KGdW2O8 (C2/c): calculated and measured properties

Density: calculated: r²SCAN 7.14 g/cm³; r2SCAN+U 7.14 g/cm³ | experiment: 7.27 g/cm³ (single crystal); 7.3 g/cm³ (monoclinic)
Lattice thermal conductivity at 300 K: calculated: r²SCAN 1.8 W/(m K) | experiment: 3.3 W/(m K) (thermal conductivity, 295 K); 3.8 W/(m K) (thermal conductivity, undoped)
Band gap: calculated: HSE06 5.23 eV; r2SCAN+U 4.19 eV; r²SCAN 4.15 eV | experiment: 4.3 eV (single crystal); 4.05 eV